Simulation summary

When NiCuAl in Imm2 is calculated with DFT (PBE), the lattice parameter a is 2.760 Å, the b-axis length is 3.271 Å, the unit cell dimension c is 8.102 Å, the D$_{calc}$ is 6.774 g/cm3, the avg. NN distance r$_{NN}$ is 2.507 Å and the minimum interatomic distance is 2.487 Å.
When Si substituting for B (site 1 of 2) in BN in P3m1 (under +1% of biaxial strain in the (0001) plane, 1 in 18) is calculated with rev-vdW-DF2, the lattice parameter a is 2.536 Å, the unit cell dimension c is 6.787 Å, the average distance from the dopant site to its 3 nearest neighbors is 1.705 Å and the per-atom volume change ΔV/V$_{0}$ is 4.764 %.
We ran DFT (PBEsol) on a 2D sheet of PbSi$_{3}$C$_{3}$Sn and found that its lattice parameter a is 3.124 Å and its distance between the outermost atomic planes is 10.62 Å.
When Cu2CoSnS4 in I-42m is calculated with DFT (r2SCAN), the lattice parameter a is 5.375 Å and the unit cell dimension c is 10.72 Å. Experimentally, it has a = 5.402, c = 10.805 Å (stannite, 300 K).
We ran DFT (PBE) on a $\mathrm{Zn_{Fe}}$ center in VFe$_{2}$Al in Immm (doped with 25% zinc and biaxially strained by +2% in the (110) plane) and found that its lattice parameter a is 4.072 Å, its b-axis length is 4.125 Å, its unit cell dimension c is 5.833 Å, its average distance from the dopant site to its 8 nearest neighbors is 2.541 Å and its per-atom volume change ΔV/V$_{0}$ is 2.532 %.
We ran DFT (PBE) on Ni23B6 in Fm-3m and found that its lattice parameter a is 10.44 Å. In experiments on it, a = 10.761 Å (diffraction).
When a $\mathrm{Br_{Se}}$ center in Li$_{3}$PSeS$_{3}$ in Cm (on 1 of 8 sublattice sites) is calculated with DFT-LDA, the lattice parameter a is 7.917 Å, the b-axis length is 7.788 Å, the unit cell dimension c is 6.272 Å, the average distance from the dopant site to its 4 nearest neighbors is 2.522 Å and the per-atom volume change ΔV/V$_{0}$ is 0.641 %.
We ran DFT (PBEsol) on bcc In and found that its lattice parameter a is 3.723 Å, its D$_{calc}$ is 7.388 g/cm3, its avg. NN distance r$_{NN}$ is 3.224 Å and its minimum interatomic distance is 3.224 Å. As measured, In (face-centred tetragonal, I4/mmm) has a density of 7.31 g/cm³ (293 K).
We ran DFT (PBE) on a $\mathrm{Bi_{Sn}}$ center in ordered Sn$_{0.25}$Ge$_{0.25}$Si$_{0.5}$O$_{2}$ in Pmmm (on 1 of 4 sublattice sites) and found that its lattice parameter a is 2.899 Å, its b-axis length is 6.353 Å, its unit cell dimension c is 6.432 Å, its average distance from the dopant site to its 6 nearest neighbors is 2.124 Å and its per-atom volume change ΔV/V$_{0}$ is 2.264 %.
When CaScPt$_{4}$ in F$\bar{4}$3m is calculated with DFT (PBEsol), the lattice parameter a is 7.512 Å.
We ran DFT (PBE) on Nb$_{2}$Mo$_{3}$ in C2/m and found that its lattice parameter a is 13.23 Å, its b-axis length is 4.531 Å, its unit cell dimension c is 2.796 Å, its D$_{calc}$ is 9.482 g/cm3, its avg. NN distance r$_{NN}$ is 2.759 Å and its interaxial angle β in the conventional cell is 98.13 degrees.
We ran DFT (PBEsol) on a $\mathrm{Hf_{Ti}}$ center in TiTaMo$_{2}$ in Fm$\bar{3}$m (on 1 of 8 sublattice sites) and found that its lattice parameter a is 6.349 Å, its average distance from the dopant site to its 8 nearest neighbors is 2.783 Å and its per-atom volume change ΔV/V$_{0}$ is 0.912 %.
When HfZrGeTiO$_{8}$ in I$\bar{4}$ is calculated with DFT (PBEsol), the lattice parameter a is 4.902 Å and the unit cell dimension c is 10.44 Å.
We ran PBE+D3(BJ) on a $\mathrm{I_{Se}}$ center (site 3 of 5) in ordered WSe$_{1.25}$Te$_{0.75}$ in P3m1 (x_I = 20%) and found that its lattice parameter a is 3.374 Å, its unit cell dimension c is 26.99 Å, its average distance from the dopant site to its 3 nearest neighbors is 2.839 Å and its per-atom volume change ΔV/V$_{0}$ is 3.501 %.
We ran DFT (PBEsol) on ordered Mg$_{0.5}$Cd$_{0.5}$F$_{2}$ in P4/mmm and found that its lattice parameter a is 3.636 Å and its unit cell dimension c is 5.243 Å.
We ran DFT (PBEsol) on ordered Mo$_{0.5}$W$_{0.5}$Co$_{2}$ in F$\bar{4}$3m and found that its lattice parameter a is 6.528 Å.